Simulation summary

LDA run on GaAlPBi (Pmm2, no. 25), lattice fixed to that of GaAlPSb finished: calculated E_gap = 0.00 eV
HSE06 run on full-Heusler FeCo2Ga, +2.4% biaxial strain in (001), no Poisson relaxation finished: calculated E_gap = 0.00 eV; vs experiment: unstrained FeCo2Ga (Fm-3m): band gap 0 eV (metallic, no gap)
HISS+SOC run on MgZn3S3Te (P3m1) finished: calculated E_gap = 1.06 eV
DD-r2SCANH run on In2STe2 (Imm2, no. 44) finished: calculated E_gap = 2.03 eV
r2SCAN run on Ag2Zn (I4/mmm, no. 139) finished: calculated E_gap = 0.00 eV
OFR2 run on Hf2CSn MAX phase (P63/mmc, no. 194), +2.25% shear deformation between [1-100] and [0001] finished: calculated E_gap = 0.00 eV
LDA run on Heusler Co2MnSb, under 1.5 GPa finished: calculated E_gap = 0.00 eV
TASK run on ZnCdSSe (Cm, no. 8), +1% biaxial strain in (001), no Poisson relaxation finished: calculated E_gap = 2.57 eV; vs experiment: Cd0.5Zn0.5S0.5Se0.5 (wurtzite, P63mc): band gap 2.45 eV (film, 300 K, optical transmission)
HSE06 run on KLiS (P-6m2, no. 187) finished: calculated E_gap = 3.59 eV
PBEsol run on Sc3In2N5 (R-3m) finished: calculated E_gap = 1.15 eV
HSE06 run on B2AsP (P3m1, no. 156), periodic 4/4 multilayer finished: calculated E_gap = 1.42 eV
HLE17 run on PbClI (P-1, no. 2) finished: calculated E_gap = 3.36 eV
r2SCAN+D4 run on tetragonal barium peroxide (I4/mmm, no. 139), +0.75% strain applied along the [110] axis finished: calculated E_gap = 2.72 eV
r2SCAN run on Ga2Al2P3As (Fmm2, no. 42) finished: calculated E_gap = 1.73 eV
DD-RSH-CAM run on NbCoSi (F-43m, no. 216), lattice fixed to that of VCoSi finished: calculated E_gap = 1.21 eV
LDA+SOC run on La3AlO (Pm-3m, no. 221), +1.12% shear deformation between [110] and [001] finished: calculated E_gap = 0.00 eV